Calculated properties

[PET-MAD-S 1.6 (machine-learned potential)] PbMgSSe (P3m1) (remark: without LO-TO splitting): highest zone-center phonon = 326 cm-1
[EAM (force field)] CoCuAl2 (P4/mmm), at 8 GPa (remark: without LO-TO splitting): highest zone-center phonon = 327 cm-1
[PBEsol] FeMnNi₂ (F4̄3m) (remark: not the ground state): mean Fermi velocity = 1.763 10⁵ m/s, spin polarisation near the Fermi level = -10.14 %, largest spin moment on one atom = 2.842 μB
[PBE] SnGeSi4N8 (Pm): hole mass (harmonic mean over directions) = 1.380 m_e
[HSE06@PBE] gallium(II) telluride, freestanding sheet, constrained to the GaSe lattice: electron affinity = 3.28 eV
[PBE+D3(BJ)] InGaSe₂, freestanding sheet, biaxially strained in plane by +4% (remark: without LO-TO splitting): highest zone-center phonon = 247 cm-1
[PBEsol] IrCo (R3̄m), under biaxial strain of +0.5% in the (0001) plane: density of states within about 0.4 eV of the Fermi level = 1.298 states/eV per atom, largest spin moment on one atom = 1.467 μB, energy relative to the unstrained cell = 1.329 meV/atom, mean in-plane stress, positive in tension = 3.451 GPa
[EAM (force field)] AlCu (R-3m), +1.6% biaxial strain in the (10-10) plane: volume = 13.2 Å³/atom [measured: unstrained AlCu (C2/m): volume = 14.03 Å³/atom (diffraction)]
[LDA] Fe₅Co₃B₄ (Cm), under biaxial strain of -2.4% in the (010) plane: volume = 8.1 Å³/atom
[vdW-DF-C09] TaSi₄CGe₄ (Imm2): density of states within about 0.2 eV of the Fermi level = 0.403 states/eV per atom
[PBEsol] Ti2GaB (P63/mmc), on the lattice of Ti2GaC: density of states within about 0.2 eV of the Fermi level = 0.686 states/eV per atom
[PBE] C49 zirconium disilicide: density of states within about 0.2 eV of the Fermi level = 0.238 states/eV per atom, shear modulus (Hill average) = 94.71 GPa, Young's modulus (Hill average) = 227.1 GPa, Poisson's ratio (Hill average) = 0.199, longitudinal speed of sound in a polycrystal = 7.203 km/s, transverse speed of sound in a polycrystal = 4.416 km/s [measured: Young's modulus = 268 GPa (293 K), Poisson's ratio = 0.22]
[PBE] TiTaRuCo (P4mm), under biaxial strain of +1% in the (110) plane: density of states within about 0.2 eV of the Fermi level = 0.689 states/eV per atom, spin polarisation near the Fermi level = 30.05 %, largest spin moment on one atom = 1.313 μB, energy relative to the unstrained cell = 2.749 meV/atom, mean in-plane stress, positive in tension = 3.125 GPa
[LDA] chromium diselenide (P6₃/mmc), under biaxial strain of +1% in the (0001) plane: lowest optical phonon at the zone centre (negative if imaginary) = 26.74 cm⁻¹
[MACE-MPA-0 (machine-learned potential)] SiGe3O8 (Immm), +1.5% biaxial strain in the (001) plane: energy relative to the unstrained cell = 8.129 meV/atom, mean in-plane stress, positive in tension = 9.072 GPa
[revPBE] InCuO (Cmme) (remark: doubtful: it relaxed to a cell whose proportions differ from the given one's by over 8%; without LO-TO splitting): highest zone-center phonon = 594 cm-1